Simulation summary

Mg₃Fe₄V₆O₂₄ (P1̄); HSE06; calculated energy band gap: 3.71 eV
AlSbO₄ (aluminum antimonate) (Cmmm); HSE06; calculated direct band gap: 3.82 eV
Ga16AsN15 (Im-3m); HSE06 with spin-orbit coupling; calculated energy band gap: 0.46 eV
eta-carbide-type Ti₄Cu₂O, (111) face; r2SCAN; surface energy γ: 2.09 J m-2
weberite strontium pyroantimonate; HSE06 with spin-orbit coupling where it matters, at 300 K; conduction-band DOS effective mass from HSE06: 0.33 m_0
Pr₂Ni₃Ge₅ (Ibam); r2SCAN; bulk modulus B0: 113 GPa
NbV₄Ni₄P₄ (I4/m), (231) face; r2SCAN; O adsorption energy (r2SCAN): -2.04 eV; C adsorption energy (r2SCAN): 1.29 eV; E_ads(C) − E_ads(O) (r2SCAN): 3.34 eV
AgCO₂N₃ (Pbcm); r2SCAN; volume: 13.8 Å3/atom
KGe₃As₃ (Pbam); r2SCAN+rVV10; formation energy: -0.26 eV per atom
Ag₂GaAlO₄ (P3̄m1); r2SCAN+rVV10; density: 6.86 g/cc; energy above the convex hull of competing phases: 9 meV/atom; E_coh: 4.88 eV per atom
V2Cu (P21/m); r2SCAN; formation energy: 0.02 eV per atom
PbZr₇O₁₆ (P1); r2SCAN; bulk modulus B0: 181 GPa
Ni₇GeAs₂ (I4/mmm); r2SCAN; density: 8.54 g/cc; energy above the convex hull of competing phases: 22 meV/atom; E_coh: 4.44 eV per atom; D(EF): 0.39 per eV per atom
Sc8Ti9TaB36 (R-3m), (0001) surface; r2SCAN; surface energy γ: 3.64 J m-2
AgAuTeSe₃ (P2₁/m); r2SCAN+rVV10; density: 7.58 g/cc; energy above the convex hull of competing phases: 0 meV/atom; E_coh: 3.03 eV per atom; D(EF): 0.05 per eV per atom
BaSi2 (P4332), (210) surface; r2SCAN; work function φ: 3.21 eV
defect chalcopyrite mercury gallium selenide, (100) face; band alignment (HSE06, as a correction to r2SCAN+rVV10) (remark: about 0.3 eV less on a face of like energy); Ev(GaAs) − Ev (HSE06, lowest-energy facet): 1.44 eV
SrPdIn (Pnma), (100) face; r2SCAN+rVV10; work function φ: 2.52 eV
Mg₄Mo₃O₁₂ (Pnma); r2SCAN+U; modulus of rigidity (G): 53 GPa; Young's modulus: 134 GPa
BeAl2SiN4 (I-42m); HSE06+D3; calculated energy band gap: 4.69 eV
ordered In₀.₅Ga₀.₅N (Pna2₁); r2SCAN; modulus of rigidity (G): 80 GPa; Young's modulus: 208 GPa
InSbBr6 (C2); r2SCAN+rVV10; bulk modulus B0: 14 GPa
La₁₂Y₁₁BiO₂₄(O₂)₁₂ (Cm), (001) face; r2SCAN; surface energy γ: 0.86 J m-2
Pb₁₅Tm₈SnSb₈O₄₈ (P1), (101̄) face; r2SCAN; surface energy γ: 0.82 J m-2
Li₆₀Ta₁₁NbO₆₀ (C2/m); r2SCAN; density: 4.49 g/cc; energy above the convex hull of competing phases: 4 meV/atom; E_coh: 5.22 eV per atom
AuInO₂ (R3̄m); r2SCAN; density: 9.68 g/cc; E_coh: 4.05 eV per atom
MgPtIn (Pnma), (210) face; r2SCAN+rVV10 (remark: perhaps lowered by a distortion); surface energy γ: 1.11 J m-2
α-boron oxide (P3₁21); PBE0; volume: 9.5 Å3/atom [experimental value: volume = 9.05 Å³/atom (diffraction)]
MgNiGeO₄ (Imma); r2SCAN+U; total magnetic moment per atom: 0.00 μB/atom
NaRh4As12 (Im-3); r2SCAN+rVV10; volume: 18.2 Å3/atom
AgHC₂O₂ (P2₁/c); r2SCAN+rVV10; total magnetic moment per atom: 0.00 μB/atom
SbAsTe3 (C2/m); HSE06 with spin-orbit coupling; Eg,dir − Eg (HSE06+SOC): 0.10 eV; HSE06 band gap reduction due to spin-orbit coupling: 0.15 eV